Computed values

PBE0@PBE gives hexagonal In2SeS (space group P-6m2, hexagonal) (at 1 GPa) a theoretical minimum direct energy gap of 1.767 eV. GW (G0W0 from PBE) predicts that cubic gallium phosphide (+2.4% biaxial strain in the (001) plane) has a theoretical minimum direct energy gap of 1.924 eV. Experiment gives unstrained GaP (zincblende, F-43m) a smallest direct gap of 2.89 eV (0 K). HSE06@PBE predicts that GaAl2N3 (space group Immm) (-2% biaxial strain in the (001) plane) has a theoretical minimum direct energy gap of 3.884 eV. In experiments on GaAl2N3 (alloy, P63mc), the band gap is 4.87 eV (film, optical transmittance and reflectance). LDA predicts that SnSi2GeO8 (space group C2) (+3.6% uniaxial strain along [010]) has a theoretical minimum direct energy gap of 3.308 eV. GLLB-SC gives orthorhombic magnesium cadmium fluoride (Mg3CdF8) (space group Pmmm, orthorhombic) (on the lattice of Mg3ZnF8) a theoretical minimum direct energy gap of 9.096 eV. r²SCAN predicts that rhombohedral LiCoOSe (space group R3m, rhombohedral) (at 4.5 GPa) has a theoretical minimum direct energy gap of 1.269 eV. HSE predicts that 2H-molybdenum ditelluride (+0.5% uniaxial strain along [11-20]) has a theoretical minimum direct energy gap of 1.395 eV. When unstrained MoTe2 (P63/mmc) is measured, the smallest direct gap is 1.06 eV (spectroscopic ellipsometry). HSE06@PBE predicts that orthorhombic lead zirconium tin oxide (Pb2ZrSnO6) (space group Pmm2, orthorhombic) (-0.5% biaxial strain in the (001) plane) has a theoretical minimum direct energy gap of 3.496 eV.